Calculated properties

## Ni2GeSi (space group Pmc2_1, #26)
PBE results
Fermi-level density of states: 0.281 states/eV per atom

## LuZrPtAu3 (space group Cm), at 8 GPa
PBE results
Fermi-level density of states: 0.353 states/eV per atom

## Si2GeC (space group P6_3mc, #186), (0001) plane strained biaxially by +4.5%
GFN1-xTB (tight binding) results
Fermi-level density of states: 0.047 states/eV per atom
elastic strain energy: 42.13 meV atom⁻¹
⟨σ_∥⟩ (tension positive): 8.305 GPa

## TaGe (space group F-43m, #216)
LDA results
Fermi-level density of states: 0.827 states/eV per atom
⟨v_F⟩: 3.896 10⁵ m/s

## MoZrC2 (space group P6_3mc, #186), under an applied pressure of 6 GPa
r2SCAN results
remark: doubtful
Fermi-level density of states: 0.555 states/eV per atom

## BaMnPbBi (space group Imm2)
PBE results
Fermi-level density of states: 0.681 states/eV per atom
largest single-site spin moment (m_max): 3.886 μ_B
spin polarization near E_F: -0.90 %

## scandium nitride (space group Fm-3m, #225)
PBEsol results
Fermi-level density of states: 0.025 states/eV per atom

## SiTi (space group Fm-3m, #225), (001) in-plane biaxial strain of -1.5%, no out-of-plane cell relaxation
LDA results
Fermi-level density of states: 0.274 states/eV per atom
⟨v_F⟩: 3.486 10⁵ m/s
elastic strain energy: 7.827 meV atom⁻¹
⟨σ_∥⟩ (tension positive): -5.623 GPa

## CaGa5 (space group F-43m, #216)
PBE results
Fermi-level density of states: 0.595 states/eV per atom

## face-centered cubic cobalt
WC results
Fermi-level density of states: 1.239 states/eV per atom
⟨v_F⟩: 3.688 10⁵ m/s
spin polarization near E_F: -74.55 %
largest single-site spin moment (m_max): 1.714 μ_B
measured: Co (cubic close-packed (fcc), nanocrystalline, Fm-3m): ordered moment = 1.8 μB (film, 21.6 nm, for Co, 300 K, SQUID magnetometry)

## CoSb6Se2 (space group P-62m)
PBEsol results
Fermi-level density of states: 0.694 states/eV per atom

## L12 Ni3Fe (space group Pm-3m)
PBE results
Fermi-level density of states: 0.800 states/eV per atom
⟨v_F⟩: 3.080 10⁵ m/s
spin polarization near E_F: -62.81 %
largest single-site spin moment (m_max): 2.899 μ_B
measured: ordered moment = 2.97 μB (Cu3Au type, for Fe, ordered, neutron diffraction)